Cu2CaO2 in I4_1/amd by MACE-MPA-0 (machine-learned potential) → volume 13.6 Å³/atom
stannite copper cadmium tin selenide in I-42m, +3% biaxial strain in the (001) plane by GGA-PBE → volume 25.8 Å³/atom; vs experimental value: unstrained Cu2CdSnSe4 (I-42m): volume 24.26 Å³/atom (diffraction)